Calculated properties

Y3Au3Ag3AlGa2 (space group Imm2) was studied in PET-OMat-S (machine-learned potential), where its volume per atom equals 19.9 Å³/atom.
RuGe (space group Pnma) was studied in rVV10, where its volume per atom equals 15.5 Å³/atom.
Within HSE06, InAuI2 (space group C2/m) is found to have a volume per atom of 42.3 Å³/atom.
Within HSE06, Al2GaP3 (space group #146) is found to have a volume per atom of 20.5 Å³/atom.
Within HISS, CdSnSe2 (space group #12) is found to have a volume per atom of 24.8 Å³/atom.
Within r²SCAN+D4, Ga4AlBN6 (space group #146) (6 GPa) is found to have a volume per atom of 9.8 Å³/atom.
MgCdSe2 (space group #160) was studied in r2SCAN, where its volume per atom equals 27.6 Å³/atom.
PtNiCuAl3 (space group #99) was studied in HSE06, where its volume per atom equals 13.1 Å³/atom.
YAlO3 (space group #11) was studied in HSE06, where its volume per atom equals 13.3 Å³/atom. In the lab, YAlO3 (P63/mmc) shows a volume of 12.34 Å³/atom (diffraction).
Within PBEsol+SOC, Be5Sc (space group #191) is found to have a volume per atom of 10.2 Å³/atom.
Within PET-OMAD-S (machine-learned potential), Ba2SrTeO6 (space group #148) is found to have a volume per atom of 16.1 Å³/atom.
Within r²SCAN+D3(BJ), MgLuAlO4 (space group #74) is found to have a volume per atom of 11.4 Å³/atom.
Within HSE06, ZrCoGe (space group #129) is found to have a volume per atom of 15.4 Å³/atom.
Within r2SCAN, HfPd5Zn (space group #123) is found to have a volume per atom of 16.0 Å³/atom.
Cd2AlBiO6 (space group #146) was studied in r2SCAN, where its volume per atom equals 11.7 Å³/atom.
TaNbPt2Pd8 (space group #12) was studied in SG4, where its volume per atom equals 14.9 Å³/atom.
Cs2SrHgCl6 (space group #225) was studied in r2SCAN, where its volume per atom equals 33.2 Å³/atom.
Within PBEsol, Ca2Ga4Se5S3 (space group #1) is found to have a volume per atom of 23.3 Å³/atom.
YSc3In2N6 (space group #10) was studied in SevenNet-0+D3(BJ) (machine-learned potential), where its volume per atom equals 12.2 Å³/atom.
PNO2F6 (space group #65) (2 GPa) was studied in HSE06+D3, where its volume per atom equals 11.1 Å³/atom.
AlNb4 (space group #12) was studied in PET-OMat-S (machine-learned potential), where its volume per atom equals 17.9 Å³/atom.
Cd3Zn3S2Se4 (space group #156) (uniaxial strain ε = +1.6% along [1-100]) was studied in r²SCAN+D3(BJ)-ATM, where its volume per atom equals 24.4 Å³/atom.
NbMo5 (space group #65) was studied in r²SCAN+SOC, where its volume per atom equals 16.0 Å³/atom.
HfNiBi (space group #216) (biaxial ε_∥ = +3%, (110) plane) was studied in PBEsol, where its volume per atom equals 20.2 Å³/atom.